HSE gives SrLa2Ga3 [P4/mmm] (remark: without LO-TO splitting) an ω_max(Γ) of 135 cm-1.

GGA-PBEsol predicts that C40 chromium disilicide [P6222] ((0001) biaxial strain, ε = -3%) (remark: without LO-TO splitting) has an ω_max(Γ) of 512 cm-1. In the lab, CrSi2 (P6222) shows a highest zone-centre phonon of 456 cm⁻¹ (the highest Raman-active mode, at 295 K, by Raman spectroscopy, on a single crystal).

r²SCAN gives Sb3Ga2As5 [R3m] (remark: doubtful: it relaxed to a cell whose proportions differ from the given one's by over 8%; without LO-TO splitting) an ω_max(Γ) of 289 cm-1.

r²SCAN gives BiTeF [P63mc] (remark: without LO-TO splitting) an ω_max(Γ) of 213 cm-1.

HSE gives FeSi2 [P4/mmm] (-2.4% biaxial strain in the (001) plane) (remark: without LO-TO splitting) an ω_max(Γ) of 582 cm-1.

r²SCAN predicts that Ga2CuLa [R-3m] (remark: without LO-TO splitting) has an ω_max(Γ) of 206 cm-1.

r²SCAN gives cubic perovskite strontium metasilicate (remark: without LO-TO splitting) an ω_max(Γ) of 635 cm-1.

GGA-PBEsol predicts that Pt2NiV [P4/mmm] (remark: without LO-TO splitting) has an ω_max(Γ) of 227 cm-1.

HSE gives CdZn3Se2Te2 [Cm] (remark: without LO-TO splitting) an ω_max(Γ) of 204 cm-1.

PET-OMat-S (machine-learned potential) predicts that half-Heusler RuZrTe (+0.8% axial strain in the [111] direction) (remark: without LO-TO splitting) has an ω_max(Γ) of 203 cm-1.

GGA-PBEsol predicts that Nb3W2Mo [P2/m] (+1.5% uniaxial strain along [001]) (remark: without LO-TO splitting) has an ω_max(Γ) of 247 cm-1.

r²SCAN predicts that Sc2InAl2N5 [R-3m] (remark: without LO-TO splitting) has an ω_max(Γ) of 735 cm-1.